DFT results

Q: What does HSE give for the (10-10) surface of HfZr2Co3 (P-3m1) (11.5 Å film)?
A: The calculated band gap is 0.00 eV.

Measurements on bulk ZnLiAs (F-43m) find a band gap of 1.51 eV (300 K, optical absorption edge).
Task: estimate the rev-vdW-DF2 result for the half-Heusler ZnLiAs(110) surface (8.3 Å thick film).
Answer: calculated band gap 0.79 eV

Q: What does TASK give for cubic CrAsTe (P2₁3)?
A: The calculated band gap is 0.60 eV.

In experiments on bulk ScCuO2 (3-layer polytype, R-3m), the optical gap is 3.88 eV (powder, UV-vis absorption spectra).
Q: What does HISS give for the (11-20) surface of delafossite ScCuO2 (R-3m) (8.0 Å film)?
A: The calculated band gap is 4.04 eV.

Task: estimate the HSE12s result for hexagonal Al₃Pd₂Hf₃ (P6̄2m).
Answer: calculated band gap 0.00 eV

Task: estimate the optB88-vdW result for the orthorhombic Ni₂PdB(001) surface (Cmcm) (10.0 Å thick film).
Answer: calculated band gap 0.00 eV

Task: estimate the HSE result for orthorhombic InAu₅Cu₃ (Imm2).
Answer: calculated band gap 0.00 eV

Q: What does GGA-PBEsol give for tetragonal Pt₆CrV (P4/mmm)?
A: The calculated band gap is 0.00 eV.

Measurements on SnSe2 (phase not stated) find a band gap of 1.0 eV (single crystal, indirect).
Q: What does r2SCAN0 give for orthorhombic SnSe₂ (Fdd2)?
A: The calculated band gap is 3.24 eV.

Q: What does r²SCAN give for the monoclinic AgPdO₂(100) surface (C2/m) (11.5 Å thick film)?
A: The calculated band gap is 0.36 eV.

Task: estimate the HSE result for tetragonal VScLaAsO₈ (I4̄m2).
Answer: calculated band gap 4.89 eV

Experiment gives bulk AlP (F-43m) a band gap of 2.45 eV (300 K, indirect absorption edge).
Task: estimate the GGA-PBEsol result for the tetragonal AlP(001) surface (P4₂/mnm) (7.8 Å thick film).
Answer: calculated band gap 1.96 eV

Task: estimate the HSE result for the tetragonal PdCs₂H₄(100) surface (P4₂/mnm) (9.2 Å thick film).
Answer: calculated band gap 3.93 eV

As measured, bulk Cu3Pd (Fm-3m) has a band gap of 0 eV (a metal, no gap).
Q: What does r²SCAN give for the tetragonal Cu₃Pd(100) surface (I4/mmm) (7.4 Å thick film)?
A: The calculated band gap is 0.00 eV.

Task: estimate the DFT-LDA result for tetragonal K₂ICl (P4/mmm).
Answer: calculated band gap 4.14 eV

Q: What does HISS give for the orthorhombic GaHf₃N(110) surface (Cmcm) (9.5 Å thick film)?
A: The calculated band gap is 0.00 eV.